{"formula": "Lu2Pd2Si", "sg": "Immm", "xc": "PBEsol", "calculated bandgap [eV]": 0.00}
{"formula": "NbS2Se2W", "sg": "P3m1", "xc": "PBEsol+SOC", "calculated bandgap [eV]": 0.00}
{"formula": "Li2Cu2SeTe", "sg": "P-6m2", "xc": "HSE06", "calculated bandgap [eV]": 0.89}
{"formula": "AgAl2LiSe4", "sg": "I-42m", "case": "+5.4% shear strain between [110] and [001]", "xc": "mTASK", "calculated bandgap [eV]": 3.59}
{"formula": "tin(II) oxide", "sg": "Pmn2_1", "case": "+1.5% shear strain between [100] and [010]", "measured": "unstrained SnO (P4/nmm): band gap = 0.7 eV (indirect, optical absorption)", "xc": "rVV10", "calculated bandgap [eV]": 1.41}
{"formula": "Hf2ZrPt3Ni3Zn3", "sg": "Imm2", "xc": "HSE06", "calculated bandgap [eV]": 0.00}
{"formula": "magnesium ditantalate", "sg": "P4_2/mnm", "case": "+0.8% uniaxial strain along [110]", "measured": "MgTa2O6 (P42/mnm): optical gap = 4.28 eV (at an unstated temperature, from the absorption edge in transmission, on a single crystal)", "xc": "HSE06", "calculated bandgap [eV]": 4.44}
{"formula": "Br5ClSn2Sr", "sg": "Cm", "xc": "r2SCAN", "calculated bandgap [eV]": 2.81}